Simulation summary

monoclinic lithium hafnate (#15)
functional: WC
remark: doubtful: it includes the strain energy of another functional's geometry
ΔEf: -2.83 eV atom⁻¹
measured: formation enthalpy -1774 kJ/mol (monoclinic, 298 K)

tetragonal InPb4Te5 (100) surface (#139), 4.5 Å film
functional: r2SCAN+SOC
remark: doubtful: it includes the strain energy of another functional's geometry
surface formation energy: 0.18 J/m2

Sc6InAlN8 (Pmmm), C substituting for N (next to 1 Al and 5 Sc), 12.5% C
functional: DFT-PBE
remark: doubtful
net spin magnetisation per cell: 0.105 μ_B
largest atomic spin magnetic moment: 0.031 μ_B

LaRhSi3 (I4mm), (100) surface, 6.4 Å film
functional: DFT-PBEsol
work function: 3.97 eV

Pd4Se5S3 (R3)
functional: DFT-PBE
mass density: 6.512 g cm⁻³
average nearest-neighbor distance: 2.380 Å
unit-cell parameter a: 8.714 Å
unit-cell parameter c: 10.66 Å
average distance d_avg from Se to the 4 nearest atoms: 2.541 Å
average distance d_avg from S to the 4 nearest atoms: 2.481 Å

rock-salt potassium chloride, point defect V_K^0, 32-atom cell
functional: B3LYP
calculated largest gap near EF: 5.870 eV
calculated energy gap between occupied and unoccupied states: 0.782 eV
largest atomic spin magnetic moment: 0.086 μ_B
measured: undoped KCl (Fm-3m): band gap 8.7 eV (single crystal, direct)

Ti2TaMo3 (Cmmm), (010) surface, 6.9 Å film
functional: WC
calculated electronic band gap: 0.00 eV

GaAl2As3, (100) film, about 10 Å thick ({110} on the underlying cubic axes)
functional: DFT-PBEsol
EA: 4.46 eV

rhombohedral AuCu3 (11-20) surface (#166), 8.1 Å film
functional: DFT-PBEsol
average nearest-neighbor distance: 2.470 Å
film thickness (nucleus to nucleus): 7.100 Å
shortest interatomic contact: 2.402 Å

chalcopyrite-type zinc tin phosphide (110) surface, 8.0 Å film
functional: rev-vdW-DF2
ionization potential: 5.31 eV
measured: ZnSnP2 (I-42d): ionisation energy 5.2 eV

vacancy-ordered double perovskite cesium hexachlorostannate (111) surface (#225), 11.9 Å film
functional: DFT-PBEsol
average nearest-neighbor distance: 2.704 Å
film thickness (nucleus to nucleus): 8.802 Å
shortest interatomic contact: 2.442 Å

tetragonal ordered Hf0.5Ti0.5N (#123), point defect C_N (next to 4 Hf and 2 Ti), under +2% of biaxial strain in the (001) plane, 1 in 16
functional: DFT-PBE
electronic density of states near the Fermi level (within about 0.4 eV): 0.408 states/eV per atom

monoclinic ordered InSe0.75S0.25 (#8)
functional: HSE06@PBE
calculated electronic band gap: 1.14 eV

sodium superoxide, (010) thin film, about 8 Å thick, with N for the outermost O
functional: revPBE+D3(BJ)
remark: doubtful: the cell isn't fully relaxed
work function: 4.21 eV

MoN (P63/mmc), neutral H interstitial, 32-atom cell
functional: DFT-PBE
maximum host-atom displacement: 0.093 Å

chalcopyrite copper gallium telluride, point defect Se_Te, 1 in 16
functional: PET-OMat-S (machine-learned potential)
substitutional energy: -0.26 eV

rhombohedral CoMnN2 (#160)
functional: SevenNet-l3i5 (machine-learned potential)
mean atomic volume: 9.7 Å3/atom

RhCuAl4 (I422), (100) surface, 11.9 Å film
functional: DFT-PBE
electronic density of states near the Fermi level (within about 0.2 eV): 0.448 states/eV per atom

cubic ruthenium ditelluride (001) surface (#205), 9.6 Å film
functional: DFT-r2SCAN
surface formation energy: 0.89 J/m2

ε-HfH2 (I4/mmm), Sn substituting for Hf, 1 in 16
functional: DFT (LDA)
electronic density of states near the Fermi level (within about 0.4 eV): 0.259 states/eV per atom

hexagonal SrIn2 (#194)
functional: DFT-PBEsol
unit-cell parameter a: 5.002 Å
unit-cell parameter c: 7.945 Å
mass density: 6.121 g cm⁻³
average nearest-neighbor distance: 3.089 Å
shortest interatomic contact: 2.977 Å

monoclinic Li2MnO2F (010) surface (#9), 4.4 Å film
functional: LDA+U
ionization potential: 4.38 eV

rhombohedral ordered In0.5Al1.5O3 (#146), point defect V_O^0 (4-fold site), 40-atom cell, from the pure elements
functional: PBE+D4
remark: doubtful: it includes the strain energy of another functional's geometry
formation enthalpy: 4.67 eV

trigonal WSiC2 (#156), point defect V_W^0 (site 2 of 2), 32-atom cell, from the pure elements
functional: PET-MAD-S 1.6 (machine-learned potential)
formation enthalpy: 2.48 eV